Computed values

When MoS2 (P63/mmc) is measured, the thermal conductivity is 52 W/(m K) (298 K, few-layer). Boltzmann equation in r²SCAN+rVV10 predicts that molybdenum disulphide (P6$_3$/mmc, no. 194) (temperature: 300) (remark: relaxed again to a volume 9% larger than its try's) has an average lattice thermal conductivity at 300 K (r2SCAN+rVV10) of 68.0 W/mK, a smallest eigenvalue of the κ$_L$ tensor at 300 K (r2SCAN-BTE) of 4.29 W/mK, a max-to-min anisotropy ratio of the phonon thermal conductivity at 300 K from r²SCAN BTE calculations of 23.29, a mean relative spectral width of the phonon modes at 300 K from Boltzmann transport theory at the r²SCAN level of 0.19 % and a fractional contribution of intermode tunnelling to κ$_{ph}$ at T = 300 K from the phonon Boltzmann equation in r2SCAN of 0.05 %.
DFT-r2SCAN gives the (103) facet of Nd$_3$GeS$_2$ (Immm, no. 71) a surface energy per unit area of 0.70 J m-2.
DFT-r2SCAN gives the (11$\bar{2}$0) facet of calcium metavanadate (P$\bar{3}$, no. 147) a surface energy per unit area of 0.38 J m-2.
DFT-r2SCAN predicts that Ti$_6$NbCN$_6$ (P6$_3$/mmc, no. 194) has a heat of formation of -1.73 eV/atom.
In the lab, MgWO4 (P2/c) shows an optical gap of 4.17 eV (at an unstated temperature, by ultraviolet–visible spectroscopy, on a sample made by solid-state reaction). r²SCANh gives magnesium tungstate (C2/m, no. 12) a calculated E$_{gap}$ of 5.03 eV.
DFT-r2SCAN gives Ni$_4$GaGe$_3$ (Pmc2$_1$, no. 26) a heat of formation of -0.28 eV/atom.
DFT-r2SCAN predicts that ordered ScSe$_{0.25}$S$_{0.75}$ (Cmmm, no. 65) has an average volume per atom of 18.4 Å³/atom.
DFT-r2SCAN gives Mg4P6N12Te (P1) a compression modulus of 110 GPa.
DFT-r2SCAN gives the (331) facet of ZrOsSb (F$\bar{4}$3m, no. 216) a surface energy per unit area of 1.50 J m-2.
When Bi2Te3 (R-3m) is measured, the smallest direct gap is 0.18 eV. vdW-DF-cx gives bismuth telluride (P6$_3$/mmc, no. 194) a calculated E$_g$^dir of 0.27 eV.
DFT-r2SCAN gives Zn3Al (R-3m) a root-mean-square Fermi speed ⟨v_F²⟩^(1/2) of 13.55 10⁵ m/s, a plasma frequency for light polarized along a of 9.60 eV, a plasma frequency along the b axis of 9.60 eV and a plasma frequency along the c axis of 9.47 eV.
DFT-r2SCAN gives LuZrPd6 (Fm-3m) a net magnetic moment μ of 0.00 μB/atom.
DFT-r2SCAN gives lead(II,IV) oxide (Pbam, no. 55) a net magnetic moment μ of 0.00 μB/atom.
AMSET, without screening, in r²SCAN with spin-orbit coupling gives Ag$_2$CdSnTe$_4$ (I$\bar{4}$, no. 82) (temperature: 600, carriers: electrons, doping: 19) an AMSET electron drift mobility at T = 600 K of 635 cm² V⁻¹ s⁻¹, a S (AMSET, n$_e$ = 10¹⁹ cm⁻³, T = 600 K) of -123 μV K⁻¹ and an AMSET-calculated power factor (PF) at 600 K, maximised over electron concentration of 6.2 μW/(cm K²).
DFT-r2SCAN gives CaHfZrN$_3$ (P3m1, no. 156) a shear modulus μ of 147 GPa and a Young's modulus of elasticity of 355 GPa.
DFT-r2SCAN predicts that Au2Zn3 (I4/mmm) has an average volume per atom of 15.4 Å³/atom.
DFT-r2SCAN predicts that Nd$_7$Cu$_8$O$_{16}$ (I4/mmm, no. 139) has a density ρ of 7.22 g/cm³, an energy relative to the most stable decomposition products of 167 meV atom⁻¹ and a DOS at E$_F$ of 0.17 per eV per atom.
r²SCAN+U gives NiPtO$_3$ (P2$_1$/c, no. 14) a density ρ of 9.88 g/cm³ and an energy relative to the most stable decomposition products of 33 meV atom⁻¹.
DFT-r2SCAN predicts that KNa$_3$Li(CN$_2$)$_2$(N$_3$) (C2/m, no. 12) has a heat of formation of -0.47 eV/atom.
DFT-r2SCAN predicts that Li2TiS3 (P-1) has a static ε$_r$ of 47.2.
r²SCAN+U gives Li₃UF₆ (lithium uranium fluoride) (P4/nmm, #129) a maximum local magnetic moment of 2.44 μ_B, a magnetization of 0.00 T and an energy of the lowest non-ferromagnetic order relative to the ferromagnetic state of -1 meV per magnetic atom.
r²SCAN+rVV10 predicts that CrCd$_3$Al$_{28}$Sb$_{32}$ (P$\bar{4}$3m, no. 215) has a calculated E$_{gap}$ of 0.00 eV.
DFT-r2SCAN predicts that nitratine (sodium nitrate) (R$\bar{3}$c, no. 167) has a net magnetic moment μ of 0.00 μB/atom.
DFT-r2SCAN predicts that the (111) surface of Pb2GeTa4O13 (P1) has a surface energy per unit area of 0.83 J m-2.
r²SCAN+U gives Cs$_5$NiO$_2$(O$_2$)$_2$ (P1, no. 1) a compression modulus of 27 GPa.
r²SCAN+U predicts that CaCu2O2 (P41212) has a heat of formation of -1.63 eV/atom.
DFT-r2SCAN predicts that the (100) facet of Zr$_2$TiGeO$_8$ (I$\bar{4}$2m, no. 121) has a surface energy per unit area of 1.11 J m-2.
DFT-r2SCAN gives the (10$\bar{1}$1) facet of Fe$_4$CoNi$_2$ (R$\bar{3}$m, no. 166) a WF of 4.05 eV.
DFT-r2SCAN gives LiTi$_6$N$_8$ (Fm$\bar{3}$m, no. 225) a net magnetic moment μ of 0.00 μB/atom.
r²SCAN+U gives NaCuO2 (Cmcm) a compression modulus of 66 GPa.
r²SCAN+U gives Al$_2$TiV$_2$O$_{10}$ (P2$_1$/m, no. 11) a net magnetic moment μ of 0.00 μB/atom.
DFT-r2SCAN gives RuSi2 (P4/mmm) (spin-orbit: if heavy) a r2SCAN resistivity of a square wire of width 8 nm at 300 K, including any spin-orbit correction of 53.4 uOhm cm.